First-principles data

compound  symmetry  theory  theoretical band gap Eg [eV]  experimental value
Sr3Bi2Se6  R-3m  hybrid DFT (HSE06)  1.24  -
Rb2Mg7Te8  P-4m2, No. 115  hybrid DFT (HSE06)  2.58  -
SrCa2O3  I4/mmm, No. 139  hybrid DFT (HSE06)  5.04  -
spinel MgCr2O4  -  DFT (r2SCAN)  2.79  MgCr2O4 (Fd-3m): band gap 3.1 eV (nanostructure)
Sr4Bi6Se13  P2_1/m, No. 11  r2SCAN+rVV10  0.68  -
Co5Ge2Sb  I4/mcm  DFT (r2SCAN)  0.00  -
Ta4Ru3Pd2  I4/mmm, No. 139  DFT (r2SCAN)  0.00  -
ZnTe  P6_3mc, No. 186  hybrid DFT (HSE06)  2.32  ZnTe (zinc blende, F-43m): band gap 2.25 eV
Hg3Cd4O6(OH)Cl  P2/m, No. 10  G0W0 with spin-orbit coupling  2.44  -
MgSc7In23TcS48  R3, No. 146  r2SCANh  2.05  -
NaBiSe2  R-3m, No. 166  an optimally tuned hybrid with spin-orbit coupling  1.18  -
MgMoTeO6  P2_12_12, No. 18  G0W0 with spin-orbit coupling  4.98  -